Compound & Space group & System & Method & Remark & Result & experiment \\
\hline
Li4S3O & P3m1 & - & MACE-MPA-0 (machine-learned potential) & doubtful: the cell and its end members may not have kept one structure & enthalpy of mixing ΔH$_{mix}$ from the P63/mmc end members LiO and LiS 9.319 meV/atom & - \\
BaCu2As2 & I4/mmm & Ni substituting for Cu, 1 in 10 & PBEsol & - & ΔE$_{sub}$ -0.38 eV & - \\
Sc3HfZr2FeTe2 & Pm & - & PBE & doubtful & V/N 21.4 A^3/atom & - \\
Cd8Se3STe4 & P3m1 & - & PBEsol & - & V/N 30.7 A^3/atom & - \\
MnFePt & P3m1 & (11-20) surface, 5.1 Å film & LDA & doubtful & average nearest-neighbour interatomic distance 2.282 Å; slab thickness between the outermost nuclei 4.005 Å; separation of the closest pair of atoms 2.176 Å & - \\
trigonal TiS$_2$ & P-3m1, #164 & neutral Ti vacancy, S-rich limit, 27-atom supercell & LDA & doubtful: it includes the strain energy of another functional's geometry & E$_{form}$ 2.67 eV & - \\
(001) orthorhombic PtGe$_2$ surface & Pnnm, #58 & film thickness 4.4 Å & LDA & - & workfunction 5.07 eV & - \\
Be3PBi & Pmm2 & - & PBEsol & - & N(E) within ~0.4 eV of E$_F$ 0.172 states/eV per atom & - \\
RuAs & Pnma & (001) surface, 6.3 Å film & PBEsol & - & N(E) within ~0.2 eV of E$_F$ 0.734 states/eV per atom & - \\
β-Ge3N4 & P63/m & - & PBEsol+D3(BJ) & - & calculated band-gap energy 1.77 eV & - \\
InGaN2 & P3m1 & (11-20) surface, 5.0 Å film & vdW-DF2 & - & calculated band-gap energy 0.55 eV & In0.5Ga0.5N (alloy, wurtzite, P63mc): band gap = 1.75 eV (film, 295 K, optical absorption) \\
rock-salt HfN & Fm-3m, #225 & - & PBEsol & - & compression modulus 294 GPa & bulk modulus = 260 GPa \\
baddeleyite (ZrO$_2$) & - & (100) facet, film thickness 10.1 Å & MACE-MPA-0 (machine-learned potential) & - & E$_{surf}$ 1.30 J m-2 & ZrO2 (monoclinic, P21/c): mean surface energy = 3.4 J/m² (surface enthalpy, anhydrous surface, averaged over facets, calorimetry on nanoparticles) \\
(001) baddeleyite-type HfO$_2$ surface & - & film thickness 5.2 Å & PBE & doubtful: the cells may differ in a second way, such as a distortion that only some of them made, so their differences needn't come from the stated change & electron affinity χ 2.65 eV & HfO2 (phase not stated): electron affinity = 2.5 eV \\
Nb2O5 & P21/m & sheet, 1 layer & PBE+D3(BJ) & - & ionization potential (IP) 9.28 eV & Nb2O5 (phase not stated): ionisation energy = 7.79 eV \\
(110) NaCl-type CdSe surface & - & film thickness 6.0 Å & PBE & - & N(E) within ~0.2 eV of E$_F$ 0.336 states/eV per atom & - \\
hexagonal ordered Zr$_{0.5}$Ti$_{0.5}$N & P-6m2, #187 & neutral Zr vacancy, 36 atoms per supercell, pure elements as reference & PBEsol & - & E$_{form}$ 4.08 eV & - \\
CsAlO2 & Fd-3m & Sn substituting for Al, 1 in 8 & PBE & - & M$_{tot}$ per cell 1 μB; maximum spin magnetic moment on a single atom 0.229 μB & - \\
(100) orthorhombic ordered NiGe$_{0.5}$Si$_{0.5}$ surface & Pmn2$_1$, #31 & film thickness 10.1 Å & PBE & doubtful: it includes the strain energy of another functional's geometry & E$_{surf}$ 1.63 J m-2 & - \\
millerite (NiS) & R3m, #160 & neutral Ni on the S site, Ni-rich limit, 30-atom supercell & r2SCAN & doubtful: it includes the strain energy of another functional's geometry & E$_{form}$ 1.51 eV & - \\
(010) orthorhombic MgZn$_2$O$_3$ surface & Imm2, #44 & film thickness 19.4 Å & r2SCAN & - & average nearest-neighbour interatomic distance 1.945 Å; slab thickness between the outermost nuclei 17.64 Å; separation of the closest pair of atoms 1.855 Å & - \\
tetragonal PtAu & P4/mmm, #123 & - & EAM (force field) & - & θ$_D$ from elastic constants 181.1 K & - \\
InAl2BP4 & P3m1 & (11-20) surface, 5.6 Å film & LDA & - & calculated smallest direct gap 0.414 eV & - \\
(100) gamma-P$_3$N$_5$ surface & - & film thickness 5.2 Å & PBEsol & - & workfunction 6.17 eV & - \\
(001) monoclinic InScAl$_2$O$_6$ surface & P2$_1$/c, #14 & film thickness 7.7 Å & r2SCAN & - & E$_{surf}$ 1.50 J m-2 & - \\
α-MoSi2 & I4/mmm & (001) surface, 11.8 Å film & LDA (VWN) & doubtful: it includes the strain energy of another functional's geometry & E$_{surf}$ 2.63 J m-2 & - \\
monoclinic CdZnW$_2$O$_8$ & P2, #3 & substitutional Nb impurity at the W site (6-fold site), site fraction 1/4 & PBEsol & doubtful: the moment doesn't fit the electron count, so bands are partly filled on this k-mesh & M$_{tot}$ per cell 0.705 μB; maximum spin magnetic moment on a single atom 0.069 μB & - \\
(010) orthorhombic ordered CuCl$_{0.5}$Br$_{0.5}$ surface & Pmc2$_1$, #26 & film thickness 6.6 Å & PBEsol & - & ionization potential (IP) 5.06 eV & - \\
PbCd2S3 & Imm2 & (100) surface, 4.2 Å film & PET-MAD-S 1.6 (machine-learned potential) & - & E$_{surf}$ 0.28 J m-2 & - \\
(0001) rhombohedral TaW$_3$ surface & R-3m, #166 & film thickness 3.7 Å & r2SCAN & - & workfunction 4.11 eV & - \\
monoclinic In$_2$Sc$_5$N$_7$ & C2/m, #12 & - & PBEsol & - & average distance from In to its 6 nearest neighbors 2.310 Å & - \\
monoclinic AgP$_2$ & P2$_1$/c, #14 & - & HSE06@PBE & - & calculated band-gap energy 1.26 eV & - \\